Simulation summary

Crystal	Symmetry	Case	Functional	Remark	Result	expt.
ordered Hf₀.₂₅Zr₀.₇₅O₂	I4̄2m, tetragonal	-	DD-r²SCANH with spin-orbit coupling	-	bandgap difference (lowest direct − fundamental, DD-r2SCANH) 0.04 eV	-
cinnabar-type HgSe	-	-	r2SCAN	-	cell volume per atom 27.8 Å³ per atom	HgSe (F-43m): volume = 28.07 Å³/atom (diffraction)
Cu₂GeTe₂Se	Imm2, orthorhombic	-	r2SCAN	-	magnetization M 0.00 μB per atom	-
wolframite-type WMgO₄	P2/c, monoclinic	temperature: 300, mass of: Mg, mass: 65.4	Boltzmann equation in r²SCAN+U, with Mg's mass set to 65.4	-	relative coherence contribution to the lattice thermal conductivity at 300 K (BTE, r2SCAN+U, mass of one element modified) 4.00 %; ratio of four-phonon to total scattering for heat-transporting modes at T = 300 K in an r2SCAN+U BTE calculation with the mass of one atomic species altered 4.0 %; κ-weighted median phonon MFP at 300 K with mass substitution on one element (Boltzmann transport, r2SCAN with Hubbard U) 28.0 nm; κ_lat(300 K) along the a axis from the BTE with r2SCAN+U force constants and mass substitution on one element 6.78 W/mK; κ_ph along b (300 K, Peierls–Boltzmann equation, r²SCAN+U, mass substitution on one element) 5.11 W/mK; lattice thermal conductivity along the c axis at 300 K (BTE, r2SCAN+U, one element's mass altered) 10.00 W/mK	-
strontium indium nitride (Sr₄In₂N)	I4₁/amd, tetragonal	-	r2SCAN	-	transport spin polarization (negative if minority spins dominate) 0.00 %; minimum plasma energy ħω_p over all directions 1.07 eV; ω_p (maximum over directions) 2.39 eV; ρλ figure of merit 41.3 10⁻¹⁶ Ω m²; resistivity–mean free path product along the most favorable axis 29.9 10⁻¹⁶ Ω m²; ρλ figure of merit along the least favorable axis 169.1 10⁻¹⁶ Ω m²	-
monoclinic AlNa₃F₆	-	(102̄) face	r²SCAN+rVV10	may be polar	surface energy σ 1.29 J m-2	-
sodium magnesium fluoride (NaMg₂F₅)	Cmcm, orthorhombic	-	r2SCAN	-	shear modulus G 27 GPa; E-modulus 73 GPa	-
barium zirconium titanium oxide (Ba₄Zr₃TiO₁₂)	P4/mmm, tetragonal	-	G0W0 from r²SCAN	-	electron Fermi-surface complexity factor from one-shot GW 1.8; G₀W₀ conduction-band effective mass in the light-mass direction 0.57 m_0; assured electron complexity factor (G0W0) 1.8; assured electron density-of-states effective mass (G0W0) 1.26 m_0	-